DFT results

1. CaLa2HfZn4 (R-3m): DFT (PBE) density of states within about 0.2 eV of the Fermi level 0.969 states/eV per atom
2. titanium niobium tantalum carbide Ti$_{2}$NbTa$_{2}$C$_{5}$ (R3m), uniaxial strain ε = -2% along [0001]: LAK density of states within about 0.2 eV of the Fermi level 0.284 states/eV per atom
3. NiAs-type MoN (P6$_{3}$/mmc): WC density of states within about 0.2 eV of the Fermi level 0.480 states/eV per atom, mean Fermi velocity 6.791 10⁵ m/s
4. ScTaMo$_{2}$ intermetallic (P2/m), biaxially strained by +2% in the (001) plane: DFT (PBE) density of states within about 0.2 eV of the Fermi level 1.028 states/eV per atom, mean Fermi velocity 3.931 10⁵ m/s, energy relative to the unstrained cell 10.62 meV/atom, mean in-plane stress, positive in tension 4.768 GPa
5. vanadium chloride VCl$_{3}$ (R-3), at 4 gigapascals: DFT-LDA density of states within about 0.2 eV of the Fermi level 0.807 states/eV per atom, spin polarisation near the Fermi level 100 %, largest spin moment on one atom 1.633 μB
6. MgAg2Cd (Fm-3m): r2SCAN+rVV10 density of states within about 0.2 eV of the Fermi level 0.254 states/eV per atom, mean Fermi velocity 14.29 10⁵ m/s
7. rubidium copper sulfide RbCu$_{4}$S$_{3}$ (P4/mmm): PBE+D3 density of states within about 0.2 eV of the Fermi level 0.471 states/eV per atom
8. Co3Sn2S2 (R-3m), -3% biaxial strain in the (11-20) plane: DFT (PBEsol) density of states within about 0.2 eV of the Fermi level 0.481 states/eV per atom, spin polarisation near the Fermi level 23.44 %, largest spin moment on one atom 0.339 μB, energy relative to the unstrained cell 21.33 meV/atom, mean in-plane stress, positive in tension -7.663 GPa; vs expt.: unstrained Co3Sn2S2 (rhombohedral shandite, R-3m): ordered moment 0.3 μB (for Co, earlier transport measurements as cited)
9. NiCu4 (C2/m), -1.5% biaxial strain in the (001) plane: LAK density of states within about 0.2 eV of the Fermi level 0.440 states/eV per atom
10. titanium niobium nitride Ti$_{2}$NbN$_{3}$ (P-3m1): DFT (PBE) density of states within about 0.2 eV of the Fermi level 0.475 states/eV per atom
11. Mg2Cu5 (I4/mmm), -1.5% biaxial strain in the (001) plane: optB88-vdW density of states within about 0.2 eV of the Fermi level 0.311 states/eV per atom
12. hafnium platinum silicide HfPtSi$_{2}$ (Pmn2$_{1}$), biaxially strained by -1.2% in the (001) plane: PW91 density of states within about 0.2 eV of the Fermi level 0.299 states/eV per atom
13. α-Ta: DFT (PBE) density of states within about 0.2 eV of the Fermi level 1.352 states/eV per atom, mean Fermi velocity 5.863 10⁵ m/s, energy relative to the P42/mnm structure 0.740 meV/atom
14. Ge$_{2}$P$_{2}$Te, 2D slab: DFT-LDA (remark: doubtful) density of states within about 0.2 eV of the Fermi level 0.361 states/eV per atom
15. KSrNbSbO6 (F-43m): DFT (r2SCAN) density of states within about 0.2 eV of the Fermi level 0.148 states/eV per atom
16. Be$_{3}$In intermetallic (P-6m2): DFT (r2SCAN) density of states within about 0.2 eV of the Fermi level 0.298 states/eV per atom, mean Fermi velocity 8.758 10⁵ m/s
17. NbRu2Pt (Fm-3m): RPBE density of states within about 0.2 eV of the Fermi level 1.421 states/eV per atom, mean Fermi velocity 2.992 10⁵ m/s
18. hafnium telluride HfTe$_{2}$ (P-3m1): PBE+D3(BJ) density of states within about 0.2 eV of the Fermi level 0.295 states/eV per atom, mean Fermi velocity 5.129 10⁵ m/s, shear modulus (Hill average) 25.39 GPa, Young's modulus (Hill average) 60.32 GPa, elastic constant C11 77.56 GPa, elastic constant C12 13.53 GPa
19. copper tin oxide CuSnO$_{2}$ (P4mm), uniaxial strain ε = -2% along [100]: PW91 density of states within about 0.2 eV of the Fermi level 0.405 states/eV per atom, mean Fermi velocity 3.544 10⁵ m/s
20. lutetium iron chromium oxide LuFeCrO$_{4}$ (R3m), uniaxial strain ε = +2.4% along [0001]: DFT (PBE) density of states within about 0.2 eV of the Fermi level 0.645 states/eV per atom, spin polarisation near the Fermi level -58.67 %, largest spin moment on one atom 3.692 μB, energy relative to the unstrained cell 3.659 meV/atom, uniaxial stress, positive in tension 3.825 GPa
21. vanadium sulfide V$_{2}$S$_{5}$ (I4/mmm): DFT-LDA density of states within about 0.2 eV of the Fermi level 0.633 states/eV per atom, energy relative to the Cmmm structure 140.6 meV/atom
22. InBi (F-43m), -1.6% biaxial strain in the (110) plane: optB88-vdW (remark: doubtful) density of states within about 0.2 eV of the Fermi level 0.119 states/eV per atom
23. CoGeNiSi (Pmn2$_{1}$), uniaxial strain ε = +1.2% along [010]: DFT-LDA density of states within about 0.2 eV of the Fermi level 0.360 states/eV per atom, energy relative to the unstrained cell 0.641 meV/atom, uniaxial stress, positive in tension 1.227 GPa
24. lanthanum nickel germanide LaNi$_{2}$Ge$_{2}$ (I4/mmm): LDA (VWN) density of states within about 0.2 eV of the Fermi level 0.839 states/eV per atom